First-principles data

| Formula | Symmetry | System | measured | Functional | Remark | V/N [Å³/atom] |
|---|---|---|---|---|---|---|
| CoSnO3 | R-3 | - | - | rigid-ion Morse (force field) | - | 11.5 |
| orthorhombic NiCoGe₄ | Cmmm, orthorhombic | - | - | SevenNet-l3i5 (machine-learned potential) | doubtful: it relaxed to a cell whose proportions differ from the given one's by over 8% | 17.0 |
| AuGe | P63/mmc | - | - | r²SCAN | - | 19.6 |
| ZrSnS2Te2 | P3m1 | +1.5% uniaxial strain along [11-20] | - | HSE06+D3(BJ) | - | 25.4 |
| monoclinic Mg₂CdZnSe₂S₂ | Cm, monoclinic | - | - | SevenNet-0 (machine-learned potential) | - | 24.9 |
| 3R-niobium diselenide | R3m, rhombohedral | uniaxial strain ε = -1% along [112̄0] | unstrained NbSe2 (R3m): volume 21.62 Å³/atom (diffraction) | optB88-vdW | - | 22.7 |
| Pb2TiZrO6 | P4mm | - | - | MACE-MPA-0 (machine-learned potential) | - | 14.3 |
| tetragonal Ga₂Se₂Te | I4₁md, tetragonal | uniaxial strain ε = +1% along [001] | unstrained Ga2Se2Te (I41md): volume 28.26 Å³/atom (diffraction) | AM05 | - | 29.2 |
| orthorhombic Hf₂ZrGeO₈ | C222, orthorhombic | - | - | r²SCAN | - | 13.1 |
| tetragonal HfTiN₂ | I4₁/amd, tetragonal | - | - | r²SCAN | - | 10.7 |
| triclinic Hf₂S₄Br₃Cl | P1, triclinic | - | - | PET-MAD-S 1.6+D3(BJ) (machine-learned potential) | - | 25.2 |
| WS3 | P4/ncc | - | - | rVV10 | - | 24.9 |